Computed values

Co8N [Fm-3m] by optB86b-vdW => magnetization M 1.25 μB/atom
ClCs2Hg [Cmcm, #63] by HSE06 hybrid DFT => calculated band-gap energy 0.00 eV
WPt2Cu [Pmmm] by DFT (PBEsol) => bulk modulus 278 GPa
Ge8Hf2LuSc [Cm, #8] by optB86b-vdW => N(E) within ~0.4 eV of EF 0.309 states/eV per atom
YCl [R-3m] by DFT (PBEsol) (remark: doubtful: a missing or small moment may come from starting with too little spin, or none) => lowest Γ-point phonon frequency excluding acoustic modes (imaginary reported as negative) 46.60 1/cm
Ge2Si3Sn [P3m1, #156], uniaxial ε_[0001] = -2.4%, ε⊥ = 0 by PET-OMat-S (machine-learned potential) => elastic strain energy 6.238 meV/atom, uniaxial stress (+ tensile, − compressive) -3.508 GPa
IrRhV [P63/mmc, #194] by SevenNet-0 (machine-learned potential) => elastic modulus C44 28.27 GPa, Hill-averaged Poisson ratio 0.423, polycrystalline longitudinal sound velocity 4.803 km/s, vt (polycrystal) 1.758 km/s, Debye temperature ΘD from the average sound velocity 246.5 K
AsRbZn [P63/mmc, #194], in the KZnAs lattice by DFT (PBEsol) (remark: doubtful) => one-third of the trace of the high-frequency dielectric tensor 12.29, long-wavelength index of refraction (isotropic average) 3.505
Cr2Ni [Fmmm, #69] by r2SCAN meta-GGA => ρ_calc 8.207 g/cm^3, nearest-neighbor distance averaged over all atoms 2.404 Å, a 2.973 Å, b-axis length 3.779 Å, cell parameter along the c axis 11.72 Å, avg. NN distance at the Cr site (12 neighbors) 2.532 Å
Se6Si2Ti [P-31m, #162] by HISS => bulk modulus 97 GPa
LuAu2GaS4 [I-4] by DFT (PBEsol) => calculated direct band gap 0.786 eV
BiIn2LaTe4 [P2/m, #10], +2.4% (001) biaxial strain by r2SCAN meta-GGA => elastic strain energy 5.769 meV/atom, average in-plane stress (tensile positive) 1.063 GPa
BaO3Sn2 [C2/c, #15], [001]–[010] shear strain: +0.75% by DFT (PBEsol) (remark: without LO-TO splitting) => highest phonon wavenumber at q = 0 (without LO–TO splitting) 597 1/cm
KRhSe2 [R3m], -1.5% biaxial strain in the (0001) plane by DFT (PBEsol) (remark: without LO-TO splitting) => highest phonon wavenumber at q = 0 (without LO–TO splitting) 247 1/cm
Ag2As2LaSr [P-3m1, #164] by r2SCAN meta-GGA => average volume per atom 24.5 Å³ per atom
F3K [R-3m, #166] by DFT (PBEsol) => lowest Γ-point phonon frequency excluding acoustic modes (imaginary reported as negative) 116.5 1/cm, one-third of the trace of the high-frequency dielectric tensor 2.554, long-wavelength index of refraction (isotropic average) 1.598, ne − no 0.617
F6PdRb2 [P-3m1, #164] by r²SCAN+D3(BJ) (remark: doubtful) => effective mass of electrons 3.99 m₀
Hg3Se4Te2Zn3 [Cm, #8] by Stillinger-Weber (force field) => lowest Γ-point phonon frequency excluding acoustic modes (imaginary reported as negative) 49.00 1/cm
hafnium germanate [C2/m, #12] by HSE06 hybrid DFT => avg. NN distance at the Hf site (6 neighbors) 2.089 Å
hafnon (hafnium silicate) by WC => average volume per atom 10.7 Å³ per atom [experiment: volume 10.73 Å³/atom (diffraction)]
InScY [P4/nmm, #129] by DFT (PBEsol) => basal-plane ρλ 17.59 10⁻¹⁶ Ω m², ρ × λ parallel to the c axis 31.03 10⁻¹⁶ Ω m², Hill-averaged Poisson ratio 0.332
AlGaZr [P4/nmm, #129] by r²SCAN-L (remark: doubtful: it includes the strain energy of another functional's geometry) => ΔEf -0.52 eV atom⁻¹
Hf2V3Pt [R-3m], +1.5% uniaxial strain along [0001] by DFT (PBEsol) => lowest Γ-point phonon frequency excluding acoustic modes (imaginary reported as negative) 106.4 1/cm
CdGaSSb [R3m, #160], -0.8% (11-20) biaxial strain by HSE03 => calculated band-gap energy 0.71 eV
Sc2PdAu3 [P4mm] by DFT-LDA => N(E) within ~0.4 eV of EF 0.446 states/eV per atom
AgGaTe2 [P-4m2] by PET-OMAD-S (machine-learned potential) => ΔEf -0.19 eV atom⁻¹ [experiment: AgGaTe2 (I-42d): formation enthalpy -140.2 kJ/mol]
calcite-type magnesium carbonate, at a pressure of 10 GPa by DFT (PBEsol) => bulk modulus 160 GPa [experiment: MgCO3 (magnesite, R-3c) at ambient pressure: bulk modulus 112 GPa (isothermal)]
FeLaMnPb2 [I-4m2, #119] by DFT (PBEsol) (remark: not the ground state) => lowest Γ-point phonon frequency excluding acoustic modes (imaginary reported as negative) -46.19 1/cm
BaPdSb2 [Cmcm, #63] by r2SCAN meta-GGA => ΔEf -0.91 eV atom⁻¹
NbW [P21/m, #11], in the TaNb lattice by r2SCAN meta-GGA => N(E) within ~0.2 eV of EF 0.813 states/eV per atom, average vF 5.274 10⁵ m/s, isotropically averaged Drude plasma energy 7.011 eV, ⟨ρλ⟩ (orientational average) 7.401 10⁻¹⁶ Ω m²
Ti2RhN [R-3m] by HSE06 hybrid DFT => calculated band-gap energy 0.00 eV
F2Sr2Te2Zn [P-4m2, #115], +1.2% (100) biaxial strain by DD-RSH-CAM => calculated band-gap energy 3.08 eV